AgZnVO4 (space group I-4) (+1.6% biaxial strain in the (100) plane) was studied in r2SCAN (remark: without LO-TO splitting), where its highest zone-center phonon frequency equals 848 cm⁻¹.
Within HISS, AgSn2 (space group #225) (on the lattice of CuSn2) (remark: without LO-TO splitting) is found to have a highest zone-center phonon frequency of 156 cm⁻¹.
Within PBEsol, Cu2HgCl2Br2 (space group #5) is found to have an elastic Debye temperature of 127.7 K.
Within HSE06, chalcopyrite magnesium silicon arsenide (+3.6% shear strain between [001] and [100]) is found to have a calculated band gap of 1.7 eV. When unstrained MgSiAs2 (I-42d) is measured, the band gap is 1.83 eV.